First-principles data

With optB88-vdW, we obtain for ScGaTe3 [Cmc21] (remark: doubtful: the gap is so narrow that the bands may be inverted) an effective mass of electrons of 0.34 mₑ. Calculations on Mo5W [P4/mmm] with HISS yield a cell volume per atom of 15.4 Å³ per atom. Calculations on PbSnSe2 [P4/mmm] (under biaxial strain of +0.8% in the (001) plane) with PET-OMAD-S (machine-learned potential) yield a strain-induced change in total energy of 1.400 meV atom⁻¹ and a direction-averaged in-plane stress σ_ip (positive for tension) of 1.002 GPa. With rev-vdW-DF2, we obtain for Sc3Zr3Ru3CuPt2 [Imm2] (remark: doubtful: it includes the strain energy of another functional's geometry) an alloy formation enthalpy from the F-43m parent compounds ScZrRuPt and ScZrRuCu of -12.18 meV atom⁻¹. With evGW0@r2SCAN, we obtain for Ga2Se3 [I41md] (under biaxial strain of -1.2% in the (001) plane) a theoretical band gap of 3.34 eV. In the lab, unstrained Ga2Se3 (phase not stated) shows a band gap of 1.9 eV. Calculations on Ta3Pd [Cmmm] with TM yield a cell volume per atom of 17.0 Å³ per atom. Calculations on K2Li3I5 [C2/m] with DFT-LDA yield a v_t (polycrystal) of 1.293 km s⁻¹ and a Debye temperature from elastic constants of 137.2 K. Calculations on Na3CrH6 [R-3] with vdW-DF-cx yield a maximum local spin moment of 2.605 Bohr magnetons. Calculations on IrAgZn4Si2 [P-6m2] (on the lattice of IrRhZn4Si2) with r2SCAN meta-GGA yield a theoretical band gap of 0.00 eV. Calculations on MnFeAl2 [P4/mmm] (+2% (100) biaxial strain, out-of-plane dimension fixed) with r2SCAN meta-GGA (remark: without LO-TO splitting) yield a top zone-centre optical mode of 350 cm-1. Calculations on CaPdZn6 [P4/mmm] with DFT-LDA yield a theoretical band gap of 0.00 eV. With LDA (VWN), we obtain for HfTiNbSe6 [R3] a mean density of states in a window of roughly ±0.4 eV centred on E_F of 0.489 states/eV per atom. Calculations on IrPtCu [P4/nmm] with MACE-MPA-0 (machine-learned potential) yield a polycrystalline shear modulus in the Voigt-Reuss-Hill approximation of 105.9 GPa, a polycrystalline Young's modulus (Hill) of 276.2 GPa, a single-crystal elastic constant C11 of 442.3 GPa, a single-crystal elastic constant C12 of 142.5 GPa, a single-crystal elastic constant C13 of 179.8 GPa and a single-crystal elastic constant C33 of 271.8 GPa. With DFT (PBEsol), we obtain for NiPtPb2 [P-3m1] a lowest optical phonon frequency at Γ (imaginary shown as negative) of 98.62 cm-1. Calculations on TiWZn4 [P4/mmm] with DFT (PBEsol) yield a mean density of states in a window of roughly ±0.2 eV centred on E_F of 0.436 states/eV per atom, a free-carrier plasma energy averaged over all directions of 4.473 eV, a free-carrier plasma energy in the ab plane of 5.119 eV, a free-carrier plasma energy in the c direction of 2.758 eV, a bulk resistivity × MFP, directional mean of 14.51 10⁻¹⁶ Ω m² and a basal-plane ρλ of 11.89 10⁻¹⁶ Ω m². With r2SCAN meta-GGA, we obtain for YPd5Te [P4/mmm] a resistivity ρ at 300 K of 35.8 μΩ·cm. With DFT (PBEsol), we obtain for Nb3W5 [Im-3m] a ν_H of 0.315, an isotropic aggregate V_P of 5.249 km s⁻¹, a v_t (polycrystal) of 2.726 km s⁻¹ and a Debye temperature from elastic constants of 358.4 K. Calculations on CuAuMg6Zn4 [Imm2] with LAK (remark: doubtful: it includes the strain energy of another functional's geometry) yield a formation energy per atom of -0.12 eV atom⁻¹. With r2SCAN meta-GGA, we obtain for SnCdSe2 [P-4m2] a lowest optical phonon frequency at Γ (imaginary shown as negative) of -52.51 cm-1. Calculations on C16 Al2Cu with HSE06 hybrid DFT yield a formation energy per atom of -0.15 eV atom⁻¹. Experimentally, it has a formation enthalpy of -9.75 kcal/mol, or -0.141 eV/atom (298 K). With DFT (PBEsol), we obtain for AcSeCl [F-43m] an average high-frequency dielectric constant of 5.155, a long-wavelength index of refraction (isotropic average) of 2.271 and a double refraction (n_e − n_o) of 0.000. Calculations on MgZn2Se3 [Cm] with r2SCAN meta-GGA yield a hole effective mass m_h* harmonically averaged over directions of 0.385 mₑ, a max. Γ phonon freq. (computed cell) of 310.1 cm-1 and an alloy formation enthalpy from the R3m parent compounds MgSe and ZnSe of 13.79 meV atom⁻¹. With PET-OMAD-S (machine-learned potential), we obtain for PbB2S4 [I422] a single-crystal elastic constant C44 of 23.12 GPa, a max. Γ phonon freq. (computed cell) of 777.4 cm-1, a ν_H of 0.279, an isotropic aggregate V_P of 4.421 km s⁻¹, a v_t (polycrystal) of 2.447 km s⁻¹ and a Debye temperature from elastic constants of 306.1 K. With PET-OMAD-S (machine-learned potential), we obtain for KCuS [Pnma] a cell volume per atom of 28.7 Å³ per atom. Calculations on CaC2-III with r2SCAN+D3(BJ)-ATM (remark: without LO-TO splitting) yield a top zone-centre optical mode of 1938 cm-1. When CaC2 (I4/mmm) is measured, the highest zone-centre phonon is 1858 cm⁻¹ (Raman). Calculations on La3Zn2Si [Cmmm] (in the La3Zn2Ga lattice) with r2SCAN meta-GGA yield a resistivity ρ at 300 K of 155.9 μΩ·cm. Calculations on MgPtPdGe [Pmmm] with DFT (PBEsol) yield a bulk modulus B_0 of 148 GPa. Calculations on HfZrSn [I4mm] (in the HfNbSn lattice) with optB88-vdW yield a mean density of states in a window of roughly ±0.2 eV centred on E_F of 0.627 states/eV per atom and an average Fermi velocity of 2.932 10⁵ m/s. Calculations on KMgRhCl6 [P312] (in the RbMgRhCl6 lattice) with evGW0@PBEsol yield a theoretical band gap of 4.45 eV. With r2SCAN meta-GGA, we obtain for HfFe4Pd [F-43m] (shear strain of +2.25% between the [110] and [001] directions) a total magnetic moment per atom of 1.59 μB per atom. Calculations on NbTeSe4 [C2/c] with DFT-LDA yield a mean density of states in a window of roughly ±0.4 eV centred on E_F of 0.511 states/eV per atom. Calculations on InGa5P5Sb [P3m1] with DFT (PBEsol) yield a cell volume per atom of 22.3 Å³ per atom.